* Tl2CdTe2 in Ibam: an optimally tuned hybrid with spin-orbit coupling computed electronic band gap 1.41 eV
* Ti₃ZrN₄ in R3̄m: DFT (r2SCAN) computed electronic band gap 0.00 eV
* BaAs₂O₆ in C2/c: HSE06 with spin-orbit coupling computed electronic band gap 4.97 eV
* Ga₅CuTe₈ in P4̄2m: hybrid DFT (HSE06) computed electronic band gap 1.00 eV
* Rh₄GeSb₃ in Pm: DFT (r2SCAN) computed electronic band gap 0.00 eV
* Al(CH₄ON₂)(CH₄PO₃N₂)(CH₅PO₃N₂)₂(OH)₂ in P1: HSE06+D3 computed electronic band gap 5.44 eV
* HfBa₄O₆ in R3̄c: r2SCANh computed electronic band gap 4.28 eV
* TiAl₄O₈ in C2/m, start: r²SCAN: GW (G0W0 from r2SCAN) computed electronic band gap 5.19 eV
* InScTe₃ in R3m: hybrid DFT (HSE06) computed electronic band gap 1.06 eV
* Hg8Cd7NbTe8S8 in P1: hybrid DFT (HSE06) computed electronic band gap 0.00 eV
* PtCd7Si8As4P12 in P1: r2SCANh computed electronic band gap 0.63 eV
* HgAg₂GeSeS₃ in Cm: G0W0 with spin-orbit coupling computed electronic band gap 0.99 eV
* AlScMgO₄ in R3m: hybrid DFT (HSE06) computed electronic band gap 6.15 eV
* Y6Rh2C in P21/c: DFT (r2SCAN) computed electronic band gap 0.00 eV
* SnZr₇O₈Se₈ in R3: r2SCANh computed electronic band gap 1.71 eV
* Sn7WO16 in C2: r2SCANh computed electronic band gap 0.15 eV
* BiNa₃O₄ in P2/c: hybrid DFT (HSE06) computed electronic band gap 2.58 eV [experiment: band gap = 2.61 eV (monoclinic, powder)]
* SnTi₉O₂₀ in C2/m: DFT (r2SCAN) computed electronic band gap 2.27 eV
* Li2MgCl4 in Imma: evGW0 computed electronic band gap 9.14 eV
* Ga5As3Te3 in Cm: hybrid DFT (HSE06) computed electronic band gap 0.85 eV
* zincblende BeTe: HSE06+D3 computed electronic band gap 2.53 eV [experiment: band gap = 2.8 eV (zinc blende, 300 K, indirect, optical reflection)]
* CNSOF₅ in Pnma: r2SCAN+rVV10 computed electronic band gap 4.36 eV
* MnSi31B16P16 in C2: hybrid DFT (HSE06) computed electronic band gap 0.53 eV
* orthorhombic InS in Pnnm: DD-RSH-CAM with spin-orbit coupling computed electronic band gap 1.94 eV [experiment: band gap = 1.9 eV (orthorhombic)]
* SnSb2Te4 in R3m: hybrid DFT (HSE06) computed electronic band gap 0.00 eV
* Mg₃BN₃ in P6₃/mmc: an optimally tuned hybrid computed electronic band gap 3.37 eV
* ZnCu₂SiSe₄ in I4̄: HSE06+D3 computed electronic band gap 2.16 eV [experiment: ZnCu2SiSe4 (orthorhombic, wurtzite-derived, Pmn21): band gap = 2.2 eV]
* Mg₂GeSe₄ in I4̄2m: hybrid DFT (HSE06) computed electronic band gap 3.01 eV [experiment: Mg2GeSe4 (orthorhombic, Pnma): band gap = 2.02 eV (single crystal)]
* AgZnAl2 in R3m: DFT (r2SCAN) computed electronic band gap 0.00 eV
* Pd9Tl2Sb in I4mm: DFT (r2SCAN) computed electronic band gap 0.00 eV
* Ba8Sr2Au3RhO16 in Pmm2: hybrid DFT (HSE06) computed electronic band gap 2.33 eV
* Pb₃O₂Br₂ in Pnma: hybrid DFT (HSE06) computed electronic band gap 3.17 eV